Calculated properties

| compound | space group | theory | PBEsol volume at room temperature including vibrational effects [Å3/atom] | lab value |
|---|---|---|---|---|
| MoGaB | Cmcm | PBEsol, at 300 K with vibrations | 11.59 | - |
| orthorhombic PbAu$_{3}$Mg$_{2}$Pr$_{3}$ | Amm2, orthorhombic | PBEsol, at 300 K with vibrations | 24.58 | - |
| YSc | Fd-3m | PBEsol, at 300 K with vibrations | 27.35 | - |
| hexagonal BiHgNa | P6$_{3}$mc, hexagonal | PBEsol, at 300 K with vibrations | 28.29 | - |
| Zr3Nb2Ge3B | P63/mcm | PBEsol, at 300 K with vibrations | 16.51 | - |
| PrB6 | Pm-3m | PBEsol, at 300 K with vibrations | 10.15 | volume 10.00 Å³/atom (diffraction) |
| Pr2PbN | No. 194 | PBEsol, at 300 K with vibrations | 24.25 | - |
| tetragonal RuThBN | P4/nmm, tetragonal | PBEsol, at 300 K with vibrations | 13.51 | - |
| trigonal Y$_{3}$PaC$_{2}$H$_{4}$ | P$\bar{3}$m1, trigonal | PBEsol, at 300 K with vibrations | 13.53 | - |
| orthorhombic Pt$_{3}$Ca$_{2}$Si$_{5}$ | Ibam, orthorhombic | PBEsol, at 300 K with vibrations | 17.17 | - |
| hexagonal Al$_{3}$ZnCu$_{5}$ | P$\bar{6}$2m, hexagonal | PBEsol, at 300 K with vibrations | 12.89 | - |
| skutterudite-type NiP$_{3}$ | - | PBEsol, at 300 K with vibrations | 14.61 | volume 14.92 Å³/atom (diffraction) |